Computed values

cubic CsKMn$_2$N$_4$ [F$\bar{4}$3m]
functional: DFT-r2SCAN
formation energy: -0.33 eV/atom

Nb2Al [I4/mmm], no spin
functional: DFT-r2SCAN
bulk elastic modulus: 156 GPa

hexagonal Mg$_2$CoNi$_3$ [P6$_3$/mmc]
functional: DFT-PBE
maximum atomic magnetic moment μ$_{max}$: 1.29 μ_B
saturation magnetization: 0.29 T
absolute value of the spin polarization at E$_F$: 34 %
energetic preference for ferromagnetism over the lowest-lying alternative ordering: 19 meV per magnetic atom

tetragonal BaSrMo$_2$O$_6$ [P4/mmm]
functional: DFT-PBEsol
magnetic moment per atom: 0.00 μ_B/atom

orthorhombic RbFeO$_2$ [P2$_1$2$_1$2$_1$]
functional: r²SCAN+U
atomic volume: 16.9 A^3/atom
lab value: RbFeO2 (Pbca): volume 16.86 Å³/atom (298 K, diffraction)

tetragonal BeCN$_2$ [I$\bar{4}$m2]
functional: PBEsol, on the structure from r²SCAN
ε$_∞$ (PBEsol): 3.69

orthorhombic Tl$_2$Be$_3$S$_4$ [C222]
functional: DFT-HSE06
calculated band gap: 1.83 eV

CoAsS [Pmn21]
functional: DFT-r2SCAN
atomic volume: 14.7 A^3/atom
lab value: CoAsS (Pca21): volume 14.49 Å³/atom (diffraction)

Cs2LiAlSb2 [Ibam]
functional: DFT-PBE
atomic volume: 36.0 A^3/atom

Rb2HfZr3O9 [R3m], compare: mixture
functional: DFT (LDA)
LDA equilibrium volume: 14.88 A^3/atom
E$_f$ (LDA): -3.359 eV/atom

rhombohedral K$_4$MgTe$_3$O$_{12}$ [R$\bar{3}$m]
functional: DFT-r2SCAN
calculated band gap: 2.51 eV

delafossite AgRhO$_2$
functional: DFT-HSE06
calculated minimum direct band gap: 2.46 eV

Mg3W2Cl12 [P-31m]
functional: r²SCAN+rVV10
density: 3.77 g/cm³
E$_{compound}$ − E$_{competing}$ phases: 49 meV per atom
E$_{coh}$: 3.86 eV/atom

Mn7MoO12 [R3m]
functional: DFT-r2SCAN
atomic volume: 11.3 A^3/atom

monoclinic Fe$_8$Si$_3$O$_{16}$ [Cm]
functional: r²SCAN+U
atomic volume: 10.6 A^3/atom

trigonal BaAlSiH [P3m1]
functional: DFT-HSE06
formation energy: -0.51 eV/atom

cubic HgTe
functional: DFT (LDA)
magnetic moment per atom: 0.00 μ_B/atom

hexagonal Ni$_3$Pd$_3$BAs$_2$ [P$\bar{6}$2m]
functional: DFT-r2SCAN
magnetic moment per atom: 0.00 μ_B/atom

rhombohedral NiTcF$_6$ [R$\bar{3}$]
functional: r²SCAN+U
maximum atomic magnetic moment μ$_{max}$: 1.74 μ_B
saturation magnetization: 0.12 T
energetic preference for ferromagnetism over the lowest-lying alternative ordering: -25 meV per magnetic atom

tetragonal VMoO$_5$ [P4/n]
functional: r²SCAN+U+rVV10
maximum atomic magnetic moment μ$_{max}$: 0.69 μ_B
energetic preference for ferromagnetism over the lowest-lying alternative ordering: -3 meV per magnetic atom
lab value: ordered moment 0.41 μB (for V, 2 K, neutron powder diffraction)

tetragonal KMgSb [P4/nmm]
functional: HSEsol
calculated band gap: 1.88 eV

Cu2ZnCl4 [I-42m]
functional: r²SCAN+rVV10
atomic volume: 20.8 A^3/atom

c-HfO$_2$, NM calculation
functional: r²SCAN+U
formation energy: -3.82 eV/atom
lab value: HfO2 (phase not stated): formation enthalpy -1118 kJ/mol, or -3.862 eV/atom (298 K)

(S4)(AsF6)2 [C2/m]
functional: DFT-HSE06
calculated band gap: 3.53 eV

rhombohedral ThTi$_2$H$_6$ [R3], element: H
functional: DFT-r2SCAN
H EFG V$_{zz}$: 0.48 10²¹ V/m²
asymmetry parameter of the electric field gradient at the hydrogen site: 0.00
C$_Q$(²H): 0.033 MHz
highest ²H NQR frequency: 0.025 MHz

tetragonal Na$_2$CoH$_5$ [P4/mmm]
functional: DFT-PBE
atomic volume: 10.6 A^3/atom

monoclinic MnGeTe$_3$ [Cc]
functional: r²SCAN+rVV10
atomic volume: 31.8 A^3/atom

NiAs-type CrTe
functional: DFT-PBE
density: 6.42 g/cm³
E$_{compound}$ − E$_{competing}$ phases: 153 meV per atom
E$_{coh}$: 3.28 eV/atom
density of states at the Fermi level: 0.46 per eV per atom

BiMn2O2(PO4) [Cmcm]
functional: r²SCAN+U
density: 5.54 g/cm³

orthorhombic Ni$_2$GeCl$_6$ [Pnnm]
functional: r²SCAN+U+rVV10
density: 3.55 g/cm³
E$_{compound}$ − E$_{competing}$ phases: 95 meV per atom

double perovskite LiBa$_2$IO$_6$
functional: DFT-r2SCAN
formation energy: -2.05 eV/atom

hexagonal ZrOSe [P$\bar{6}$m2]
functional: HSE06+D3
calculated minimum direct band gap: 0.66 eV
density: 6.86 g/cm³
E$_{compound}$ − E$_{competing}$ phases: 192 meV per atom